First-principles data

With BEEF-vdW, we obtain for a neutral Cr-on-Rh antisite in Cr2RhN in P-6m2 (36-atom cell) a density of electronic states g(E) within roughly 0.4 eV on either side of the Fermi level of 0.927 states/eV per atom.
Calculations on the (100) surface plane of AgAuMn in I4mm, no. 107 (8.3 Å film) with DFT (r2SCAN) yield a vacuum work function of 4.12 eV.
Calculations on zirconium on the strontium site (site 1 of 2) in CuGaSr<sub>2</sub> in R3m, no. 160 (1 in 14) with r2SCAN+D3(BJ)-ATM (remark: doubtful: it includes the strain energy of another functional's geometry) yield a substitution energy E<sub>sub</sub> of 1.09 eV.
Calculations on tellurium on the selenium site (site 3 of 6) in GeLiSe<sub>2</sub> in P-1, no. 2 (1 in 24) with DFT-PBEsol yield a computed largest gap near E<sub>F</sub> of 0.856 eV and a computed electronic gap between occupied and empty levels of 0.856 eV. When undoped GeLiSe2 (P-1) is measured, the band gap is 2.08 eV (UV-visible-NIR diffuse reflectance).
Calculations on a neutral missing cadmium atom (next to 4 S) in Cd<sub>6</sub>S<sub>5</sub>Se in C222, no. 21 (24-atom cell) with DFT (LDA) (remark: doubtful: the moment doesn't fit the electron count, so bands are partly filled on this k-mesh) yield a computed largest gap near E<sub>F</sub> of 0.926 eV and a computed electronic gap between occupied and empty levels of 0.000 eV.
With DFT (LDA), we obtain for scandium on the zirconium site in AlAu<sub>2</sub>Zr<sub>3</sub> in Fd-3m, no. 227 (1 in 12) (remark: doubtful: it includes the strain energy of another functional's geometry) a substitution energy E<sub>sub</sub> of -0.38 eV.
With optB88-vdW, we obtain for the (101) surface of Pt5Zn in P4/mmm (10.7 Å film) a vacuum work function of 5.36 eV.
With r2SCAN+D3(BJ), we obtain for Te<sub>8</sub>Ti<sub>3</sub>Zr in R-3m, no. 166 a lattice constant a of 7.627 Å, a c lattice constant of 20.72 Å, a density ρ of 5.992 g/cm^3, an avg. NN distance r<sub>NN</sub> of 2.786 Å and an average interlayer spacing of 6.906 Å.
With DFT-PBEsol, we obtain for Ag<sub>5</sub>Au<sub>4</sub>In<sub>4</sub>Ni<sub>3</sub> in P-43m, no. 215 (remark: doubtful: two programs disagree under PBEsol) a n(193 nm) of 1.300.
With TM, we obtain for a neutral platinum antisite on the tantalum site in PtTa in P4/nmm, no. 129 (32-atom cell) a density of electronic states g(E) within roughly 0.4 eV on either side of the Fermi level of 0.593 states/eV per atom.
With DFT-PBEsol, we obtain for Cs2SiH6 in Fm-3m a second-order elastic constant C<sub>44</sub> of 9.87 GPa, a Poisson's ratio ν<sub>H</sub> in the Hill approximation of 0.284, a longitudinal sound speed in the polycrystalline material of 3.017 km s⁻¹, a transverse sound velocity v<sub>t</sub> of the polycrystalline aggregate of 1.658 km s⁻¹ and a Debye temperature from elastic constants of 217.6 K.
With PBEsol+DMFT, we obtain for MgIn2Ru3Co6C3 in C2/m a highest long-lived on-site d-electron moment in the paramagnetic (PM) phase of 0.500 μ_B, an instantaneous d-shell moment (maximum over sites) of 1.483 μ_B and a mass enhancement m*/m of 1.902.